{"formula": "rhombohedral PbMg2I6", "sg": "R3m", "case": "under uniaxial strain of -1.6% in the [0001] direction", "xc": "DFT-LDA", "calculated smallest direct gap [eV]": 2.606}
{"formula": "Bi3SbSe6", "case": "sheet", "xc": "GGA-PBEsol", "calculated smallest direct gap [eV]": 1.045}
{"formula": "tetragonal LaYAl2O6", "sg": "I-42m", "case": "under uniaxial strain of -4.5% in the [001] direction, other dimensions fixed", "xc": "GGA-PBE", "calculated smallest direct gap [eV]": 3.913}
{"formula": "monoclinic ordered Rb0.5K0.5H2N", "sg": "Pm", "case": "under uniaxial strain of -0.75% in the [100] direction", "xc": "r2SCAN meta-GGA", "calculated smallest direct gap [eV]": 2.587}
{"formula": "monoclinic AlB4N3As2", "sg": "Cm", "case": "P = 2 GPa", "xc": "rev-vdW-DF2", "calculated smallest direct gap [eV]": 1.025}
{"formula": "monoclinic Si6Ge5Sn", "sg": "Cm", "case": "strained +4.5% in shear between [010] and [100]", "xc": "GFN1-xTB (tight binding)", "remark": "doubtful: the gap is so narrow that the bands may be crossed or inverted", "calculated smallest direct gap [eV]": 0.144}
{"formula": "trigonal TiSn2S3Se3", "sg": "P3m1", "xc": "vdW-DF", "remark": "doubtful: the gap is so narrow that the bands may be crossed or inverted", "calculated smallest direct gap [eV]": 0.303}
{"formula": "Ti2W2MoS10", "case": "two-dimensional (2D) nanosheet, lattice parameters set to Nb2W2MoS10 values", "xc": "HSE06 hybrid DFT", "calculated smallest direct gap [eV]": 0.476}
{"formula": "rhombohedral indium monosulfide", "sg": "R3m", "xc": "r2SCAN+D4", "calculated smallest direct gap [eV]": 1.162, "experiment": "InS (Pnnm): smallest direct gap = 2.45 eV (single crystal, 290 K, electroreflectance)"}
{"formula": "monoclinic HfPdS4", "sg": "P2/m", "xc": "HSEsol", "calculated smallest direct gap [eV]": 1.125}
{"formula": "cubic zirconium orthosilicate", "sg": "F-43m", "case": "(110)-plane biaxial strain: -1%", "xc": "GGA-PBEsol", "calculated smallest direct gap [eV]": 5.017}
{"formula": "trigonal ordered SnS1.75Se0.25", "sg": "P3m1", "xc": "DFT-LDA", "calculated smallest direct gap [eV]": 0.995}
{"formula": "AlB2N3", "sg": "Cm", "case": "at 6 GPa", "xc": "PBE+D2", "calculated smallest direct gap [eV]": 3.430}
{"formula": "trigonal ordered Mg0.25Zn0.75O", "sg": "P3m1", "case": "under uniaxial strain of +4.5% in the [0001] direction, other dimensions fixed", "xc": "PBEsol0", "calculated smallest direct gap [eV]": 3.354, "experiment": "Mg0.25Zn0.75O (alloy, P63mc): band gap = 3.83 eV (film, optical absorption)"}
{"formula": "rhombohedral ordered InSe0.5S0.5", "sg": "R3m", "case": "P = 6 GPa", "xc": "HSE06@PBE", "calculated smallest direct gap [eV]": 1.387}
{"formula": "cubic CsTlF3", "sg": "Fm-3m", "xc": "HSE06@PBE", "calculated smallest direct gap [eV]": 3.801}
{"formula": "molybdenum ditelluride", "case": "two-dimensional (2D) nanosheet", "xc": "HSE03", "calculated smallest direct gap [eV]": 1.522}
{"formula": "monoclinic ordered W0.75Mo0.25S1.25Se0.75", "sg": "Pm", "case": "P = 6 GPa", "xc": "PBE0@PBE", "calculated smallest direct gap [eV]": 2.253}
{"formula": "rhombohedral NaAsSSe", "sg": "R3m", "case": "lattice parameters set to NaSbSSe values", "xc": "HSE06@PBE", "calculated smallest direct gap [eV]": 1.950}
{"formula": "scheelite lanthanum niobate", "case": "P = 3 GPa", "xc": "r2SCANh", "calculated smallest direct gap [eV]": 5.591, "experiment": "LaNbO4 (monoclinic fergusonite, C2/c) at ambient pressure: band gap = 4.35 eV (powder, UV-vis diffuse reflectance)"}
{"formula": "monoclinic SnGeSiN4", "sg": "Pm", "case": "under uniaxial strain of +1% in the [100] direction, other dimensions fixed", "xc": "HSE06@PBE", "calculated smallest direct gap [eV]": 2.972}
{"formula": "rock salt lithium fluoride", "xc": "GW (G0W0 from PBE)", "calculated smallest direct gap [eV]": 13.85, "experiment": "band gap = 14.2 eV (bulk)"}
{"formula": "tetragonal stannic oxide", "sg": "P4_2/nmc", "xc": "GW (G0W0 from PBE)", "calculated smallest direct gap [eV]": 2.097, "experiment": "SnO2 (tetragonal, P42/mnm): band gap = 3.6 eV"}
{"formula": "Al2PSb", "sg": "R3m", "case": "at 4 GPa", "xc": "r2SCAN meta-GGA", "calculated smallest direct gap [eV]": 1.033}